- In$_{2}$Ca$_{2}$S$_{5}$ in #164: r²SCAN+rVV10 calculated band gap 1.11 eV
- AlScCaSiO$_{6}$ in #14: DD-r²SCANH calculated band gap 8.81 eV
- In$_{2}$CaP$_{2}$ in #194: G0W0 with spin-orbit coupling calculated band gap 1.31 eV
- Ni$_{6}$ScGe$_{6}$ in #191: r2SCAN meta-GGA calculated band gap 0.00 eV
- PbBe$_{2}$SiP$_{4}$ in #82: r2SCAN meta-GGA calculated band gap 0.21 eV
- Ba2Mn2P2O in P63/mmc: r²SCAN+rVV10 calculated band gap 1.13 eV
- body-centered orthorhombic BeH$_{2}$: DD-r²SCANH calculated band gap 8.28 eV
- Na6MgBr8 in Fm-3m: HSE06 hybrid DFT calculated band gap 5.42 eV
- Cd$_{2}$Mg$_{2}$TeSe$_{3}$ in #8: r²SCAN+rVV10 calculated band gap 1.59 eV
- Zn$_{3}$RuSc$_{2}$ in #194: r2SCAN meta-GGA calculated band gap 0.00 eV
- AlNiTeO$_{6}$ in #7: r²SCANh calculated band gap 1.28 eV
- BiLaSrBaO$_{6}$ in #2: G0W0 with spin-orbit coupling calculated band gap 3.96 eV
- spinel Cr$_{2}$CdS$_{4}$: HSE06 hybrid DFT calculated band gap 1.98 eV; vs expt.: optical gap = 1.6 eV (spinel, 298 K)
- marcasite-type FeP2 in Pnnm: DD-r²SCANH calculated band gap 1.11 eV; vs expt.: band gap = 0.4 eV (C18)
- ZnCdHg$_{2}$S$_{4}$ in #121: DD-RSH-CAM with spin-orbit coupling calculated band gap 1.75 eV
- AgLaOTe in #129: DD-RSH-CAM with spin-orbit coupling calculated band gap 2.44 eV
- Co2Te3O8 in C2/c: r²SCAN+U+rVV10 calculated band gap 3.05 eV
- CuZn2AlTe4 in I-42m: an optimally tuned hybrid with spin-orbit coupling calculated band gap 2.36 eV
- chalcopyrite ZnGeP2 in I-42d: HSE06 hybrid DFT calculated band gap 1.93 eV; vs expt.: band gap = 2.1 eV (single crystal, 300 K)
- Pb$_{2}$TlCa in #131: r2SCAN meta-GGA calculated band gap 0.00 eV
- Sr2BiVO6 in Cmc21: HSE06 hybrid DFT calculated band gap 4.18 eV
- ZnCa$_{2}$N$_{2}$ in #139: HSE06 hybrid DFT calculated band gap 1.65 eV; vs expt.: optical gap = 1.6 eV (roughly, an indirect gap, at 300 K, by diffuse reflectance, on a polycrystal)
- Cu$_{2}$GeTeSe$_{2}$ in #36: HSE06 hybrid DFT calculated band gap 0.72 eV
- InMg$_{3}$N in #221: r2SCAN meta-GGA calculated band gap 0.00 eV
- SrAlGeF in P3m1: G0W0 with spin-orbit coupling calculated band gap 1.43 eV
- Cu$_{2}$SiS$_{3}$ in #36: r2SCAN meta-GGA calculated band gap 1.55 eV; vs expt.: Cu2SiS3 (phase not stated): band gap = 2.56 eV
- LiCrGeO4 in P4122: r2SCAN meta-GGA calculated band gap 3.30 eV
- In$_{4}$Bi$_{2}$O$_{9}$ in #55: HSE06 hybrid DFT calculated band gap 3.63 eV
- Ag$_{7}$Na$_{6}$ in #166: optB88-vdW calculated band gap 0.00 eV
- KYTe$_{2}$O$_{6}$ in #62: HSE06 hybrid DFT calculated band gap 4.23 eV
- Rh$_{2}$RbAs$_{2}$ in #139: r2SCAN meta-GGA calculated band gap 0.00 eV
- Cr$_{2}$MgSe$_{4}$ in #12: HSE06 hybrid DFT calculated band gap 1.06 eV